Computed values

formula  symmetry  system  observed  theory  remark  result
MgZnSi₂O₆  R3  in the MgZnGe₂O₆ lattice  -  DFT-PBE  -  calculated Eg^dir 3.310 eV
epsilon-Hf₃N₂  -  -  a = 3.206, c = 23.26 Å (ε, X-ray powder diffraction)  DFT-PBE  -  unit cell dimension a 3.218 Å; unit-cell parameter c 23.33 Å; density ρ 13.41 g/cm3; mean nearest-neighbour (NN) spacing 2.272 Å; shortest N–neighbor distance in the first coordination shell 2.260 Å; maximum distance from N to its first-shell neighbors 2.290 Å
CsTlHBr  P4mm  -  -  DFT-PBE  -  density ρ 4.458 g/cm3; mean nearest-neighbour (NN) spacing 2.780 Å; unit cell dimension a 4.735 Å; unit-cell parameter c 6.948 Å; mean first-shell distance at the H site 2.173 Å
Ga2ScBN4  Cm  -  -  DFT-PBEsol  -  calculated band gap Eg 2.10 eV
Re₂WMoO₁₂  P4mm  (001) in-plane biaxial strain of +1.6%, no out-of-plane cell relaxation  -  CHGNet 0.3.0 (machine-learned potential)  -  E_strain 11.06 meV atom⁻¹; half-trace of the in-plane stress tensor (compression negative) 7.722 GPa
MoReS4  P-3m1  at 6 GPa  -  DFT (LDA)  -  DOS near EF (about ±0.4 eV) 0.415 states/eV per atom
GeS  R3m  -  GeS (orthorhombic, Pnma): band gap = 1.8 eV  DFT-PBE  -  calculated band gap Eg 0.54 eV
beta-tin-type InSb  -  -  -  SCAN  -  N(EF) 0.399 states/eV per atom; ⟨vF⟩ 12.53 10⁵ m/s
clausthalite (PbSe)  -  -  volume = 28.71 Å³/atom (diffraction)  GFN1-xTB (tight binding)  -  volume per atom 26.0 Å^3/atom
Sc₂InAlO₆  R3  under biaxial strain of +2% in the (0001) plane  -  DFT-r2SCAN  -  electron band mass 0.50 m_e
MgO  Fm-3m  -2.4% uniaxial strain along [111], other dimensions held  unstrained MgO (magnesia, Fm-3m): band gap = 7.8 eV  PBE0@PBE  -  calculated Eg^dir 7.720 eV
LiRh2As  Fm-3m  at 6 GPa  -  optB88-vdW  -  DOS near EF (about ±0.2 eV) 0.572 states/eV per atom; ⟨vF⟩ 2.751 10⁵ m/s
KBa4Sb3O  I4/mcm  +1% uniaxial strain along [001]  -  DFT-PBE  -  mean transverse normal strain -0.260 %
Cr3Ge  Pm-3n  -1% biaxial strain in the (001) plane  -  PET-OMAD-S (machine-learned potential)  -  volume per atom 11.4 Å^3/atom
Ti3SiO8  P2/m  -1.2% biaxial strain in the (001) plane  -  DFT-PBE  -  calculated band gap Eg 1.58 eV
MgZnO2  P4/mmm  +3% biaxial strain in the (001) plane  MgZnO2 (alloy, P63mc): band gap = 4.5 eV (film)  GW (G0W0 from PBE)  -  calculated band gap Eg 2.53 eV
C15 Laves phase BaPd₂  Fd3̄m  (001) in-plane biaxial strain of +2.4%, no out-of-plane cell relaxation  -  DFT-r2SCAN  -  mean nearest-neighbour (NN) spacing 3.025 Å; shortest Ba–neighbor distance in the first coordination shell 3.339 Å; maximum distance from Ba to its first-shell neighbors 3.528 Å
tetragonal BiOBr  -  -  volume = 20.64 Å³/atom (diffraction)  PBE+D3(BJ)  -  volume per atom 20.9 Å^3/atom
TaSn₂Se₆  P3̄m1  -  -  optB88-vdW  -  volume per atom 26.0 Å^3/atom
Sr₂FeVO₆  P4/mmm  -  -  DFT-r2SCAN  -  DOS near EF (about ±0.2 eV) 0.207 states/eV per atom; spin polarization near the Fermi level -14.09 %; largest single-site spin moment (m_max) 3.543 Bohr magnetons
P₃Sb  Pm  -  -  DFT-PBE  doubtful  ⟨vF⟩ 4.726 10⁵ m/s
W2IrNi  Pmmm  -  -  DFT-PBE  -  softest optical mode frequency at q = 0 (negative if unstable) 91.48 cm⁻¹
Hg₆S₃Se₂Te  Cm  -  -  DFT-PBEsol  -  volume per atom 28.0 Å^3/atom
Ga₇P₄As₃  R3  under biaxial strain of -0.5% in the (0001) plane  -  DFT-PBEsol  -  unit cell dimension a 10.29 Å; unit-cell parameter c 9.600 Å; density ρ 4.730 g/cm3; mean nearest-neighbour (NN) spacing 2.368 Å; shortest P–neighbor distance in the first coordination shell 2.350 Å; maximum distance from P to its first-shell neighbors 2.366 Å
TaGe₂Sb  R3m  -  -  DFT (LDA)  -  DOS near EF (about ±0.2 eV) 0.571 states/eV per atom; ⟨vF⟩ 3.761 10⁵ m/s
Al₃As₂Sb  P3m1  -  -  WC  -  electron band mass 0.19 m_e
Cd₂MnZnS₄  Cm  -  -  DFT-PBE  -  unit cell dimension a 13.45 Å; cell parameter along the b axis 4.045 Å; unit-cell parameter c 7.014 Å; density ρ 4.182 g/cm3; mean nearest-neighbour (NN) spacing 2.424 Å; conventional unit cell angle β 99.91 deg
GaAlO₃  Pm3̄m  -  -  DFT-PBEsol  -  ν_VRH 0.327; polycrystalline longitudinal elastic wave velocity vl 7.487 km/s; transverse wave speed cT in a polycrystalline solid 3.795 km/s; θD from the mean sound velocity 595.5 K
InAl2Sb2As  P3m1  -  -  SevenNet-l3i5 (machine-learned potential)  -  E_f -0.22 eV atom⁻¹
CdPbSSe  R3m  (112̄0) in-plane biaxial strain of +1.5%, no out-of-plane cell relaxation  -  DFT-PBEsol  -  electron band mass 0.21 m_e
rock-salt ScS  -  under biaxial strain of +0.75% in the (110) plane  unstrained ScS (Fm-3m): density = 3.59 g/cm³ (pycnometry)  DFT-PBEsol  -  density ρ 3.707 g/cm3; mean nearest-neighbour (NN) spacing 2.578 Å; shortest S–neighbor distance in the first coordination shell 2.578 Å; maximum distance from S to its first-shell neighbors 2.596 Å; (110) out-of-plane strain -0.613 %
Mg₂PbAsBr₃  P4/mmm  -  -  DFT (LDA)  -  E_f -1.02 eV atom⁻¹